EuZn2GaSi [I4mm]
functional: r2SCAN
remark: without LO-TO splitting
highest zone-center phonon frequency: 340 cm⁻¹

Hf<sub>2</sub>Ti<sub>2</sub>O [#123]
functional: HSE06
remark: without LO-TO splitting
highest zone-center phonon frequency: 479 cm⁻¹

Y2TeSe3 [P-4m2]
functional: LDA
remark: without LO-TO splitting
highest zone-center phonon frequency: 215 cm⁻¹

MgYZn<sub>2</sub>Pb [#119]
functional: r2SCAN
remark: without LO-TO splitting
highest zone-center phonon frequency: 260 cm⁻¹

Na<sub>2</sub>LiInBr<sub>2</sub>Cl<sub>4</sub> [#1]
functional: PBEsol
remark: without LO-TO splitting
highest zone-center phonon frequency: 273 cm⁻¹

paraelectric BaAl<sub>2</sub>O<sub>4</sub>
functional: PBEsol
remark: without LO-TO splitting
highest zone-center phonon frequency: 966 cm⁻¹

Au<sub>2</sub>ZnSiS<sub>2</sub>Te<sub>2</sub> [#5]
functional: PBEsol
remark: without LO-TO splitting
highest zone-center phonon frequency: 528 cm⁻¹

ZrTaFe<sub>2</sub> [#123], on the lattice of ZrTaRu2
functional: r2SCAN
remark: without LO-TO splitting
highest zone-center phonon frequency: 187 cm⁻¹

LaYP<sub>2</sub> [#123]
functional: HSE06
remark: without LO-TO splitting
highest zone-center phonon frequency: 275 cm⁻¹

MgCdGe<sub>2</sub>As<sub>4</sub> [#82]
functional: PBEsol
remark: without LO-TO splitting
highest zone-center phonon frequency: 290 cm⁻¹

PtIn2 [Fm-3m], -2.4% biaxial strain in the (111) plane
functional: LDA
remark: without LO-TO splitting
highest zone-center phonon frequency: 159 cm⁻¹

Cu<sub>2</sub>CdSiTe<sub>3</sub>Se [#8]
functional: MACE-MPA-0 (machine-learned potential)
remark: without LO-TO splitting
highest zone-center phonon frequency: 335 cm⁻¹

Mg<sub>2</sub>GeZnO<sub>4</sub> [#25], on the lattice of Mg2SnZnO4
functional: rVV10
remark: without LO-TO splitting
highest zone-center phonon frequency: 543 cm⁻¹

ScN [P-6m2]
functional: PBEsol
remark: without LO-TO splitting
highest zone-center phonon frequency: 331 cm⁻¹
measured: ScN (Fm-3m): highest zone-centre phonon = 340.7 cm⁻¹ (film, spectroscopic ellipsometry)

NbCu<sub>5</sub> [#216], at 6 GPa
functional: PBEsol
remark: without LO-TO splitting
highest zone-center phonon frequency: 422 cm⁻¹

Cd<sub>2</sub>Pb<sub>2</sub>ZnSe<sub>5</sub> [#160], on the lattice of Cd2Hg2ZnSe5
functional: PET-MAD-S 1.6 (machine-learned potential)
remark: without LO-TO splitting
highest zone-center phonon frequency: 242 cm⁻¹